DFT results

Calculations on YInSe2 (Amm2, No. 38) with r2SCAN (remark: without LO-TO splitting) yield a highest zone-center phonon frequency of 211 cm⁻¹.
With rVV10, we obtain for HfPbSe3Te (P3m1, No. 156) (+2.4% equibiaxial strain in (0001), other strain components zero) a calculated band gap of 0.00 eV.
As measured, AgFeO2 (R-3m) has a volume of 12.39 Å³/atom (diffraction). With HSE06, we obtain for silver ferrite (I-42d, No. 122) a volume of 14.0 Å³ per atom.
Calculations on Ti2SSeTe2 (P3m1, No. 156) with LDA yield a formation energy of -1.03 eV per atom.
Calculations on K2CaPbBr6 (R3, No. 146) with LC-ωPBE+SOC yield a calculated smallest direct gap of 8.769 eV, a shear modulus (Hill average) of 7.15 GPa, a Young's modulus (Hill average) of 19.21 GPa, an elastic constant C11 of 32.23 GPa, an elastic constant C12 of 18.71 GPa and an elastic constant C13 of 15.95 GPa.
Calculations on TiSSe (P63mc, No. 186) with r2SCAN+rVV10 yield a density of states within about 0.2 eV of the Fermi level of 0.217 states/eV per atom.
With HSE06, we obtain for BaMgO2 (P4/mmm, No. 123) a density of 4.858 g/cm³, a mean distance to the nearest neighbour of 2.526 Å, a mean distance from Mg to its 6 nearest neighbours of 2.548 Å and a mean distance from Ba to its 6 nearest neighbours of 2.548 Å.
With HSE06, we obtain for WMo2CoRu (Fmm2) (remark: doubtful: the cell and its end members may not have kept one structure) an energy of mixing from WMo2Co2 and WMo2Ru2 in the I4mm structure of 144.9 meV/atom.
With r2SCAN, we obtain for delta-AuSn ((0001) biaxial strain, ε = -1.2%) (remark: without LO-TO splitting) a highest zone-center phonon frequency of 152 cm⁻¹.
Calculations on TiNi2Si2 (I4/mmm, No. 139) with r2SCAN yield a lattice constant a of 3.590 Å, a lattice constant c of 9.878 Å, a density of 5.777 g/cm³ and a mean distance to the nearest neighbour of 2.347 Å.
Calculations on Rb2Li2CaZnSe4 (C222) (+3.38% shear strain between [010] and [001]) with r2SCAN yield a static dielectric constant of 10.0.
As measured, Ba3GeO (Pnma) has an optical gap of 0.58 eV (at an unstated temperature, by diffuse reflectance, on a polycrystal). With HISS+SOC, we obtain for Ba3GeO (Imma, No. 74) a calculated smallest direct gap of 0.354 eV and a hole mass (harmonic mean over directions) of 0.162 m_e.